DFT results

CsNiCl3 (R-3m)
functional: DFT (PBEsol)
largest spin moment on one atom: 1.382 μB
experimental value: CsNiCl3 (P63/mmc): ordered moment 0.9 μB (for Ni, neutron diffraction)

Mo2Cr21C6 (Fm-3m)
functional: DFT (PBE)
largest spin moment on one atom: 0.180 μB